Calculations on a (010) slab of CsC [Pnma] (9.8 Å thick layer) with PET-MAD-S 1.6+D3(BJ) (machine-learned potential) (remark: doubtful: the cells may differ in a second way, such as a distortion that only some of them made, so their differences needn't come from the stated change) yield an E_surf of 0.29 J m-2.
Calculations on Ag3Cu [P4/nmm] with SevenNet-0 (machine-learned potential) yield a B0 of 94 GPa.
Calculations on MgYPd4Sn2 [R-3m] with r2SCAN meta-GGA yield a V/N of 18.1 A^3/atom.
With WC, we obtain for Zr on the La site (Zr_{La}) in LaTiPO [P4/nmm] (1 in every 8 substituted) an electronic DOS in a window of about ±0.4 eV centered on the Fermi energy of 0.537 states/eV per atom.
Calculations on a (11-20) slab of GaPbIO6 [P312] (10.3 Å thick layer) with DFT (PBEsol) yield an E_vac − E_VBM of 7.17 eV.
With r2SCAN meta-GGA, we obtain for a neutral missing O atom (v_{O}) in Ba6In2O [P21/c] (calculated in a cell of 36 atoms) an electronic DOS in a window of about ±0.4 eV centered on the Fermi energy of 0.961 states/eV per atom.
Calculations on a neutral Se antisite on the S site (Se_{S}) (site 3 of 3) in Pt5S3Se6Te [P3m1] (45-atom supercell, referenced to the pure elements) with rVV10 yield an E_form of 0.11 eV.
Calculations on Hf3VAl2C2 [P3m1] with MS0 yield an electronic DOS in a window of about ±0.4 eV centered on the Fermi energy of 0.415 states/eV per atom.
With HISS, we obtain for a (010) slab of SnGeTe2 [Cm] (6.4 Å thick layer) (remark: doubtful: it includes the strain energy of another functional's geometry) an E_surf of 0.33 J m-2.
Calculations on a (110) slab of InGaNAs [Pmc21] (9.9 Å thick layer) with HISS+SOC yield an EA of 4.24 eV.
Calculations on a neutral Mg-on-Ca antisite (next to 3 Ag, 6 Ca and 5 Mg) in Ca3Mg2Ag [C2/m] (36-atom cell) with r2SCAN meta-GGA yield a mean radial shift ⟨Δr⟩ of the defect's first neighbours (negative if inward) of -0.097 Å and a maximum displacement of a host atom from its unrelaxed position of 0.306 Å.
Calculations on a (001) slab of Pt6Cu5As [Immm] (17.6 Å thick layer) with BEEF-vdW yield an electronic DOS in a window of about ±0.2 eV centered on the Fermi energy of 0.447 states/eV per atom.
With r2SCAN meta-GGA, we obtain for a (11-20) slab of LaAuZnAs2 [P3m1] (4.3 Å thick layer) a nearest-neighbor distance averaged over all atoms of 2.596 Å, a film thickness measured between the outermost atomic centers of 2.809 Å and a smallest interatomic separation of 2.459 Å.
With r²SCAN+rVV10, we obtain for CaMn2As2 [P-3m1] a calculated largest spacing between adjacent energy levels near the Fermi level of 0.330 eV and a calculated ε(lowest unoccupied) − ε(highest occupied) of 0.330 eV.
Calculations on NaBaAgSnSe4 [I-4] with DFT (PBEsol) yield a direction-averaged hole mass mh (harmonic mean) of 1.004 m₀.
Calculations on Ba on the Rb site (Ba_{Rb}) in Cs4RbCuO2Se [P4/mmm] (1 in every 4 substituted) with r2SCAN meta-GGA yield a net magnetic moment of the simulation cell (spin only) of 0.992 μB and a max. atomic spin moment ms of 0.012 μB.
With DFT (PBEsol), we obtain for the (010) surface of PdNi3 [C2/m] (7.7 Å film) a magnetization M of 0.63 Bohr magnetons per atom.
With HSE06 hybrid DFT, we obtain for a neutral Sn antisite on the Ge site (Sn_{Ge}) (site 5 of 5) in SnGe11 [C222] (Sn-rich limit, 24-atom supercell) (remark: doubtful: it includes the strain energy of another functional's geometry) an E_form of 0.32 eV.
With HSE06 hybrid DFT, we obtain for a (100) slab of Y4Ru3Ni [I4/mmm] (4.7 Å thick layer) a calculated energy gap of 0.00 eV.
Calculations on In3Ga5N8 [Pm] with HISS yield a calculated largest spacing between adjacent energy levels near the Fermi level of 2.619 eV and a calculated ε(lowest unoccupied) − ε(highest occupied) of 2.619 eV.
Calculations on N substituting for S in Hf2CS [R3m] (25% N) with r²SCAN+D3(BJ)-ATM yield an electronic DOS in a window of about ±0.4 eV centered on the Fermi energy of 0.206 states/eV per atom.
Calculations on a neutral In-on-Ga antisite (site 1 of 2) in InGaSb2 [R3m] (32-atom cell) with HISS yield an electronic DOS in a window of about ±0.4 eV centered on the Fermi energy of 0.014 states/eV per atom.
With DFT (PBEsol), we obtain for VIr3 [P63/mmc] a V/N of 13.6 A^3/atom. Experiment gives VIr3 (Pm-3m) a volume of 13.83 Å³/atom (diffraction).
Calculations on MgZn4CdHg4Se4Te6 [P1] with PET-MAD-S 1.6+D3(BJ) (machine-learned potential) yield a polycrystalline shear modulus in the Voigt-Reuss-Hill approximation of 17.54 GPa, a Young's modulus (Voigt–Reuss–Hill average) of 46.82 GPa, a maximum zone-centre phonon frequency ω_max of the modelled cell of 285.1 cm⁻¹, an excess enthalpy over a mechanical mixture of P1 Zn2CdHg2Se2Te3 and P1 MgZn2Hg2Se2Te3 of -2.381 meV atom⁻¹, a Poisson's ratio from the Hill-averaged bulk and shear moduli of 0.335 and a longitudinal wave velocity of the polycrystalline aggregate of 3.307 km/s.
Calculations on the (010) surface of Ga2Al2PSb3 [Cm] (8.4 Å film) with PET-MAD-S 1.6 (machine-learned potential) yield an E_surf of 0.62 J m-2.
With TM, we obtain for In substituting for Mg in Mg4CuGa [I422] (1 in 16) (remark: doubtful: it includes the strain energy of another functional's geometry) an energy of substitution of -0.15 eV.
With r2SCAN meta-GGA, we obtain for a (11-20) slab of Ru2CoNi3 [P3m1] (6.5 Å thick layer) (remark: doubtful: it includes the strain energy of another functional's geometry) an E_surf of 2.52 J m-2.
With DFT (PBEsol), we obtain for TiRhZn [P-3m1] (remark: without LO-TO splitting) a highest Γ-point phonon frequency of 278 cm⁻¹.
Calculations on Al on the B site (Al_{B}) (site 1 of 6) in B8N3P4As [Pmm2] (1 in every 32 substituted) with DFT-LDA (remark: doubtful: it includes the strain energy of another functional's geometry) yield an energy of substitution of 0.33 eV.
With r²SCAN+D3(BJ)-ATM+SOC, we obtain for LaHCl2 [R3m] an enthalpy of formation of -2.17 eV per atom.
Calculations on Zr4AsSeS4 [Cm] with DFT (PBEsol) yield an enthalpy of formation of -1.51 eV per atom.
With DFT-LDA, we obtain for a neutral In antisite on the Al site (In_{Al}) (site 2 of 5) in InAl7PAs7 [Cm] (calculated in a cell of 32 atoms) a calculated largest spacing between adjacent energy levels near the Fermi level of 1.139 eV and a calculated ε(lowest unoccupied) − ε(highest occupied) of 1.139 eV.